Crystal	Symmetry	Case	Method	Remark	Result	observed
rock-salt potassium fluoride	-	-	r2SCAN	-	c$_{33}$ 77.4 GPa; c$_{44}$ 12.3 GPa; c$_{66}$ 12.3 GPa	C44 = 12.32 GPa (single crystal, 300 K)
neodymium aluminate (NdAlO$_{3}$)	No. 167	-	HSE06	-	formation enthalpy -3.40 eV/atom	formation enthalpy = -1794.1 kJ/mol (perovskite, 298 K)
copper hydride (CuH)	No. 186	-	rev-vdW-DF2	-	cell length a 2.848 angstrom; unit cell dimension c 4.574 angstrom	a = 2.893, c = 4.614 Å (wurtzite)
LiBa4Ga5Se12	P-421c	on the r2SCAN+rVV10 structure	G₀W₀@r2SCAN	-	theoretical band gap 3.46 eV	-
scheelite-type PbWO4	I41/a	on the r2SCAN structure	mBJ	-	theoretical band gap 4.07 eV	band gap = 3.9 eV (scheelite)
antifluorite sodium telluride	-	-	HSE06, corrected for spin-orbit coupling	-	theoretical smallest direct band-gap energy E$_{g}$,dir 2.62 eV	-
cubic Laves phase Fe$_{2}$Gd	-	-	PBE+D3	-	formation enthalpy -0.11 eV/atom	formation enthalpy = -34.79 kJ/mol, or -0.1202 eV/atom (298 K, solution calorimetry in molten Al)
EuK$_{2}$GeSe$_{5}$	No. 14	-	rVV10	in its own antiferromagnetic order	total magnetic moment per atom 0.00 Bohr magnetons per atom	-
SmAlO3	Pnma	-	PBE+D3	-	c$_{33}$ 378 GPa; c$_{44}$ 140 GPa; c$_{66}$ 143 GPa	-
C54 titanium disilicide	No. 70	-	BEEF-vdW	-	cell length a 4.791 angstrom; lattice parameter b 8.223 angstrom; unit cell dimension c 8.551 angstrom	a = 4.8, b = 8.268, c = 8.552 Å (diffraction, on the paper's own axes)
Cr	Im-3m	-	AM05	-	longitudinal velocity of sound 7.74 km s⁻¹; S-wave velocity V$_{S}$ 4.20 km s⁻¹; Debye temperature T$_{D}$ 620 K	longitudinal speed of sound = 6608 m/s, or 6.608 km/s (293 K), transverse speed of sound = 4.01 km/s, Debye temperature = 630 K (calorimetric, low-temperature limit)
wurtzite cadmium selenide	No. 186	-	r2SCANh	-	highest Γ-point phonon frequency including LO-TO splitting 206 cm^-1	zone-centre LO phonon = 217 cm⁻¹ (wurtzite)